DFT results

Formula & Symmetry & Case & Functional & Remark & Result & lab value \\
\hline
Rb5CuSbAs & R3m & on the lattice of Cs5CuSbAs & HSE06 & - & computed band gap 0.8 eV & - \\
Sb2Sc3Se & Immm & uniaxially strained by -2.4% along [100] & PBEsol & without LO-TO splitting & top zone-centre optical mode 251 cm⁻¹ & - \\
Al8P7As & P3m1 & on the lattice of Ga8P7As & r2SCAN & - & average distance from each atom to its closest neighbor 2.367 Å; mean Al-site bond distance (CN = 4) 2.372 Å & - \\
ordered Cd2As0.5P0.5At & I-4 & - & PET-MAD-S 1.6+D3(BJ) (machine-learned potential) & - & mean atomic volume 33 Å3/atom & - \\
Pt2SiGe3 & Pn-3m & - & PBEsol & - & mean density of states in a window of roughly ±0.4 eV centred on E_F 0.382 states/eV per atom; E_mix (ref. PtSi2 and PtGe2, both Fm-3m) 22.21 meV atom⁻¹ & - \\
ordered LiGa0.5Al0.5SeS & C2 & - & HSE06 & - & mean atomic volume 21 Å3/atom & - \\
InO3Y & Pnma & under 4.5 GPa pressure & r2SCAN & - & mean atomic volume 13 Å3/atom & InO3Y (P63cm) at ambient pressure: volume = 13.86 Å³/atom (diffraction) \\
CuInPdY & F-43m & - & HSE06 & - & elastic modulus C44 25.76 GPa; ν_VRH 0.376; speed of sound (longitudinal, polycrystalline) 4.001 km s⁻¹; polycrystalline transverse sound velocity 1.783 km s⁻¹; elastic Debye temperature θ_D 224.6 K & - \\
PtTa & Pmma & - & HSE06 & - & mean atomic volume 16 Å3/atom & - \\
C3Ge2Si5 & I-4m2 & under biaxial strain of +0.8% in the (001) plane & optB88-vdW & - & mean density of states in a window of roughly ±0.2 eV centred on E_F 0.159 states/eV per atom & - \\
WGe2 & I4/mmm & - & WC & - & mean density of states in a window of roughly ±0.2 eV centred on E_F 0.282 states/eV per atom; ⟨v_F⟩ 4.486 10⁵ m/s & - \\
ordered Cd0.75Hg0.25Se & R3m & - & r2SCAN+D3(BJ)-ATM & - & computed minimum direct band gap 0.443 eV & - \\
LaMg2Si2 & P4/mmm & - & SCAN+rVV10 & - & mean density of states in a window of roughly ±0.2 eV centred on E_F 0.327 states/eV per atom & - \\
InAl5As3P3 & P3m1 & - & PET-OMAD-S (machine-learned potential) & - & lowest zone-centre optic mode frequency (negative when imaginary) 35.38 cm⁻¹ & - \\
CdGaSbSe & R3m & - & r2SCAN & - & average electron effective mass 0.05 m0 & - \\
Fr2SnCl4 & I4/mmm & - & HISS & - & bulk modulus K 18 GPa & - \\
FeI4Li & I-4 & - & HSE06 & not the ground state & largest atomic spin magnetic moment 3.951 μ_B & - \\
IrSc2Ti3 & R-3m & - & SevenNet-0 (machine-learned potential) & doubtful: it relaxed to a cell whose proportions differ from the given one's by over 8% & mean atomic volume 18 Å3/atom & - \\
ScRhAu2 & I4/mmm & - & LDA & - & mean density of states in a window of roughly ±0.2 eV centred on E_F 0.345 states/eV per atom; ⟨v_F⟩ 3.787 10⁵ m/s & - \\
ClHIK & Pm & - & r2SCAN+SOC & - & formation energy -1.2 eV per atom & - \\
half-Heusler CoSbTi & - & under biaxial strain of +1.6% in the (001) plane & r2SCAN & - & computed minimum direct band gap 1.823 eV & - \\
K4CdAs2 & R-3m & - & PBEsol & - & mean atomic volume 37 Å3/atom & volume = 38.42 Å³/atom (diffraction) \\
FeV2 & P-3m1 & under 2.5 GPa pressure & HSEsol & - & computed band gap 0.0 eV & - \\
Mg2Zn3Te5 & I-4m2 & +1.5% uniaxial strain along [110] & r2SCAN & - & lowest zone-centre optic mode frequency (negative when imaginary) 35.05 cm⁻¹; orientationally averaged electronic relative permittivity ε_r,∞ 6.551; n_∞ (orientational average) 2.559 & - \\
PbSe4Sn3 & Cmmm & - & LDA & - & mean atomic volume 26 Å3/atom & - \\
Au4Si & Im-3m & - & MN12-L & - & mean density of states in a window of roughly ±0.2 eV centred on E_F 0.283 states/eV per atom & - \\
Ta3VMo2 & P4/mmm & - & HSE06 & - & formation energy -0.1 eV per atom & - \\
AgCu3 & I4/mmm & - & HSE06 & - & mean density of states in a window of roughly ±0.2 eV centred on E_F 0.232 states/eV per atom; ⟨v_F⟩ 13.80 10⁵ m/s & - \\
rhombohedral graphite (C) & - & strained +2.25% in shear between [1-100] and [11-20] & r2SCAN+rVV10 & - & lowest zone-centre optic mode frequency (negative when imaginary) 881.4 cm⁻¹ & - \\
As7NSi4 & R3 & - & vdW-DF2 & - & mean atomic volume 20 Å3/atom & - \\
B4LuY3 & Cm & under biaxial strain of +1.6% in the (001) plane & HSE06 & - & lowest zone-centre optic mode frequency (negative when imaginary) 110.5 cm⁻¹ & - \\
beta-Al2O5Ti & - & - & r2SCAN+D3(BJ) & - & orientationally averaged electronic relative permittivity ε_r,∞ 3.847; n_∞ (orientational average) 1.961 & refractive index = 2.025 (at 589 nm, least principal value) \\